Ca₄P₂O(001)/KCl(100) interface; r2SCAN+rVV10; W_sep 0.782 J/m^2; shortest interfacial contact distance 2.81 angstrom; potential step due to the interface dipole 1.09 eV
Cu3Au(111) on CaWO4(001) (scheelite structure); r2SCAN+rVV10; separation between the metal and substrate slabs 2.42 angstrom
NbTe₂(10-1)/Y₃TaO₇(010) interface, lattice match 2; r2SCAN+rVV10; shortest interfacial contact distance 1.88 angstrom; potential step due to the interface dipole 0.898 eV
Os(0001)/Mo₂C(101) interface; r2SCAN+rVV10; W_sep 4.49 J/m^2; work of adhesion (capped at twice the metal surface energy) 4.49 J/m^2; contact angle (CA) 76.6 deg; separation between the metal and substrate slabs 1.88 angstrom
LaRh(010)/Cu(100) interface; r2SCAN+rVV10; W_sep 2.15 J/m^2; shortest interfacial contact distance 2.72 angstrom; contact potential difference Φ(film) − Φ(substrate) -1.82 eV
α-Cr₂O₃; r2SCAN meta-GGA; volume per atom 9.6 Å^3/atom; vs expt.: volume = 9.64 Å³/atom (diffraction)
Al(111)/La₂O₂Se(0001) interface, lattice match 3; r2SCAN+rVV10 (remark: this method failed a lab check: work of separation); W_sep 1.00 J/m^2
DyNiSb(110) with a cubic C(111) overlayer, lattice match 2; r2SCAN+rVV10 with HSE06 band edges (remark: 4f levels left out); valence band discontinuity ΔEv (positive if higher in the film) -1.12 eV; conduction band discontinuity ΔEc (positive if higher in the film) 3.75 eV
BN/Sb₂Te₃ vdW heterojunction; HSE06 with r2SCAN's spin-orbit shift; calculated Eg(bottom layer) 0.718 eV; calculated Eg(top layer) 5.65 eV
VN(100)/Ba₃In₂O₆(001) interface; r2SCAN+rVV10 (remark: this method failed a lab check: work of separation); W_sep 1.22 J/m^2
hexagonal GaN(0001)A/SnS₂(0001) interface; r2SCAN+rVV10; W_sep 1.22 J/m^2; shortest interfacial contact distance 1.66 angstrom; potential step due to the interface dipole -0.439 eV
a-Mg₀.₆Al₀.₄O₁.₂ in contact with 4H-SiC; r2SCAN with hybrid band edges (remark: a learned potential made the glass); hole tunneling barrier 2.84 eV
ThNi₂(0001)/BeS(111)B interface; r2SCAN+rVV10 (remark: this method failed a lab check: work of separation); W_sep 1.66 J/m^2
LaGa0.75Sc0.25O3/K0.5Ag0.5Nb0.75Sb0.25O3 on LaGaO3(001); a dielectric-dependent hybrid + SOC; valence band discontinuity ΔEv (positive if higher in the first layer) -0.323 eV; calculated Eg(first layer) 6.58 eV; calculated Eg(second layer) 2.83 eV
TaON(11-1) with a hexagonal CdS(10-10) overlayer; r2SCAN+rVV10 with HSE06 band edges; valence band discontinuity ΔEv (positive if higher in the film) 0.817 eV; conduction band discontinuity ΔEc (positive if higher in the film) -0.0684 eV
B₂BaS₄ (Cc); HSE06 hybrid DFT; calculated minimum direct energy gap 3.69 eV; calculated SOC-corrected band gap 3.59 eV
C2/c LuNbO4(010) on Fm-3m CaTe(100), fit 2; r2SCAN+rVV10 with HSE06 band edges; valence band discontinuity ΔEv (positive if higher in the film) -3.73 eV; conduction band discontinuity ΔEc (positive if higher in the film) -0.555 eV
Al(110)/BaNiF₆(11-20) interface; r2SCAN+rVV10 with HSE06 band edges (remark: this method failed a lab check: a barrier's change between two metals on one substrate); n-type barrier height 0.517 eV; p-type barrier height 3.46 eV
Ta2VO6 (P42/mnm); r2SCAN meta-GGA; maximum local moment m_max 2.06 Bohr magnetons; net magnetization 0.00 T; FM stabilisation energy against the most favourable competing order -16 meV per magnetic atom
PtSi(011)/Ta₃N₅(001) interface; r2SCAN+rVV10; shortest interfacial contact distance 1.75 angstrom; potential step due to the interface dipole 1.83 eV
Hf₂S(0001)/tetragonal GeO₂(100) interface; r2SCAN+rVV10; shortest interfacial contact distance 2.05 angstrom; potential step due to the interface dipole -1.21 eV
La₂Zr₂O₇(110)/SrTiO₃(110) interface; r2SCAN+rVV10; W_sep 1.00 J/m^2; shortest interfacial contact distance 1.97 angstrom; potential step due to the interface dipole -0.612 eV
WC(10-10)/Cu₂HgSiTe₄(001) interface; r2SCAN+rVV10 with HSE06 band edges (remark: this method failed a lab check: a barrier's change between two metals on one substrate); n-type barrier height 0.516 eV; p-type barrier height 0.177 eV
P-3m1 CaMg2N2(0001) on C2/m Y2Si2O7(010); r2SCAN+rVV10; W_sep 1.30 J/m^2; shortest interfacial contact distance 2.02 angstrom; potential step due to the interface dipole 0.337 eV
ZrGeO₄(001)/rhombohedral InSe(0001) interface; r2SCAN+rVV10; W_sep 0.285 J/m^2; shortest interfacial contact distance 3.20 angstrom; potential step due to the interface dipole 0.00921 eV
NaMgAs(001) with a TbNiSb(110) overlayer, lattice match 2; r2SCAN+rVV10 with HSE06 band edges (remark: 4f levels left out); valence band discontinuity ΔEv (positive if higher in the film) 0.760 eV; conduction band discontinuity ΔEc (positive if higher in the film) -0.548 eV
MoSi₂(110)/SrBi₂Ta₂O₉(100) interface; r2SCAN+rVV10 (remark: this method failed a lab check: work of separation); W_sep 1.73 J/m^2
ThSe₂(100) with a ZnV₂O₆(001) overlayer; r2SCAN+rVV10 with HSE06 band edges; valence band discontinuity ΔEv (positive if higher in the film) -2.41 eV; conduction band discontinuity ΔEc (positive if higher in the film) 0.119 eV
In0.3125Ga0.6875As0.3125Sb0.6875/GaAs0.125Sb0.875 on InAs(001); HSE06 + SOC; valence band discontinuity ΔEv (positive if higher in the first layer) -0.0774 eV; calculated Eg(second layer) 0.487 eV
InP(110) with a Zn₂SnO₄(010) [spinel (110)] overlayer; r2SCAN+rVV10 with HSE06 band edges; valence band discontinuity ΔEv (positive if higher in the film) -1.48 eV; conduction band discontinuity ΔEc (positive if higher in the film) -0.0509 eV
ScN(100) with an YVO₄(110) overlayer; r2SCAN+rVV10 with HSE06 band edges; valence band discontinuity ΔEv (positive if higher in the film) -3.97 eV; conduction band discontinuity ΔEc (positive if higher in the film) -0.438 eV
LaPd₃(110)/LaSb₅O₁₂(10-14) interface; r2SCAN+rVV10; shortest interfacial contact distance 2.12 angstrom